Q: What does DFT (r2SCAN) give for Sc3ZrSn2 intermetallic in P-4m2?
A: The d ln M/d ln V is 1.14 and the bulk modulus of elasticity is 76.6 GPa.

Q: What does DFT (r2SCAN) give for Ba2SrTaO6 (barium strontium tantalum oxide) in C2/m?
A: The d ln M/d ln V is 0.26 and the bulk modulus of elasticity is 102 GPa.

Task: estimate the DFT (r2SCAN) result for VRh3Al2 in P4/mmm.
Answer: d ln M/d ln V 3.40 and bulk modulus of elasticity 214 GPa

Task: estimate the DFT (r2SCAN) result for Sc2Zn3Al intermetallic in Fmmm.
Answer: d ln M/d ln V -1.15 and bulk modulus of elasticity 84.1 GPa

Task: estimate the DFT (r2SCAN) result for CoNi4Pt3 intermetallic in P4/mmm.
Answer: d ln M/d ln V 0.99 and bulk modulus of elasticity 227 GPa

Task: estimate the DFT (r2SCAN) result for Ca2MnIr3Ge4 in P-4m2.
Answer: d ln M/d ln V 0.74 and bulk modulus of elasticity 122 GPa

Task: estimate the DFT (r2SCAN) result for RuO2 (ruthenium oxide) in C2/m.
Answer: d ln M/d ln V 0.98 and bulk modulus of elasticity 162 GPa
Experimentally, RuO2 (P42/mnm) has a bulk modulus of 270 GPa (single crystal, high-pressure single-crystal X-ray diffraction).

Task: estimate the DFT (r2SCAN) result for YMn6Sn4Ge2 (yttrium manganese tin germanide) in P6/mmm.
Answer: d ln M/d ln V 1.07 and bulk modulus of elasticity 63.8 GPa